DFT results

We ran LAK on M'-YTaO4 in P2/c and found that its mean atomic volume is 12.6 A^3/atom. When it is measured, the volume is 12.22 Å³/atom (diffraction). When Fe2As in P4/nmm is calculated with r2SCANh, the mean atomic volume is 14.4 A^3/atom. When it is measured, the volume is 13.10 Å³/atom (diffraction). We ran LAK on YCl3 in C2/m and found that its mean atomic volume is 30.8 A^3/atom. Experimentally, it has a volume of 31.05 Å³/atom (diffraction). When D022 NbAl3 is calculated with MACE-MPA-0 (a learned potential that was trained on PBE), at its own relaxed structure and not DFT's, the mean atomic volume is 15.5 A^3/atom. We ran DFT (LDA) on C15 MgCu2 and found that its mean atomic volume is 13.3 A^3/atom. Measurements on it find a volume of 14.42 Å³/atom (diffraction). We ran rVV10 on gamma-CuI and found that its mean atomic volume is 28.4 A^3/atom. As measured, it has a volume of 29.08 Å³/atom (diffraction). We ran r2SCAN+D4 on B2 ZrCo and found that its mean atomic volume is 16.4 A^3/atom. Experimentally, it has a volume of 16.29 Å³/atom (diffraction). We ran PBE+D3 on KInS2 in C2/c and found that its mean atomic volume is 27.8 A^3/atom. In experiments on it, the volume is 27.91 Å³/atom (diffraction). We ran r2SCAN0 on delafossite CuInO2 and found that its mean atomic volume is 13.4 A^3/atom. Experiment gives it a volume of 13.60 Å³/atom (diffraction). We ran DFT (r2SCAN) on skutterudite RhAs3 and found that its mean atomic volume is 19.2 A^3/atom. In experiments on RhAs3 (Im-3), the volume is 18.86 Å³/atom (diffraction). When Cs2Ag2TiS4 in P42/mcm is calculated with vdW-DF3-opt2, the mean atomic volume is 27.0 A^3/atom. In experiments on it, the volume is 27.35 Å³/atom (153 K, diffraction). We ran r2SCANh on rock-salt NaBr in Fm-3m and found that its mean atomic volume is 26.3 A^3/atom. Experiment gives NaBr (Fm-3m) a volume of 26.65 Å³/atom (305 K, diffraction).